Simulation summary

crystal & space group & system & method & remark & result & lab value \\
\hline
Cs2MoOF5 & I4mm & - & PBEsol0 & - & magnetic moment per atom 0.11 Bohr magnetons per atom & - \\
tetragonal Co₂Ni₂GeSi & P4mm, #99 & in the Pd₂Ni₂GeSi lattice & DFT (r2SCAN) & - & ⟨dNN⟩ 2.322 angstrom; mean distance d_avg of the 13 nearest atoms from the Co site 2.794 angstrom & - \\
orthorhombic Ca₂Mg₂Au₄AlGa & C222, #21 & (010) in-plane biaxial strain of -3% & PET-OMat-S (machine-learned potential) & - & lowest optical phonon frequency at Γ (imaginary shown as negative) 28.27 cm⁻¹ & - \\
trigonal LaRhPoO₆ & P312, #149 & - & DFT-PBEsol & - & theoretical lowest direct bandgap 0.602 eV & - \\
tetragonal LaPdPb₂Si & I4mm, #107 & - & TM & - & volume 24.1 A^3/atom & - \\
orthorhombic VPt₃ & Fmmm, #69 & - & DFT-PBEsol & - & magnetic moment per atom 0.12 Bohr magnetons per atom & VPt3 (Pm-3m): saturation moment per atom 0.025 μB (4.2 K, high-field magnetization to 150 kOe) \\
LaO2 & C2/m & - & DFT (r2SCAN) & - & bulk modulus B0 130 GPa & - \\
hexagonal AlNb₂B₆ & P6/mmm, #191 & - & DFT-PBEsol & - & density of states within about 0.2 eV of the Fermi energy 0.243 states/eV per atom & - \\
cubic silicon tetrafluoride & I-43m, #217 & at p = 4 GPa & DFT (LDA) & without LO-TO splitting & maximum zone-center phonon frequency (no LO-TO splitting) 943 cm⁻¹ & - \\
RhAu2Zn4 & I4/mmm & - & AM05 & - & density of states within about 0.2 eV of the Fermi energy 0.297 states/eV per atom & - \\
wurtzite cadmium oxide & P6₃mc, #186 & - & revPBE0 & - & theoretical lowest direct bandgap 1.838 eV & CdO (Fm-3m): smallest direct gap 2.2 eV \\
monoclinic FeNi₂Te₄ & C2/m, #12 & (001) in-plane biaxial strain of +3% & DFT (LDA) & - & density of states within about 0.2 eV of the Fermi energy 0.883 states/eV per atom & - \\
cubic Ti₃VC₄ & Pm-3m, #221 & - & DFT (r2SCAN) & doubtful & formation energy referenced to the Fm-3m phases of TiC and VC 7.336 meV/atom & - \\
monoclinic CrIr₃ & P2/m, #10 & - & MS1 & not the ground state & magnetic moment per atom 0.00 Bohr magnetons per atom & - \\
monoclinic Mo₃Al₂Si₄ & C2, #5 & - & DFT-PBEsol & - & resistivity ρ at 300 K 53.8 μΩ·cm & - \\
cubic YScPtPd & F-43m, #216 & - & DFT-PBEsol & - & bulk modulus B0 122 GPa & - \\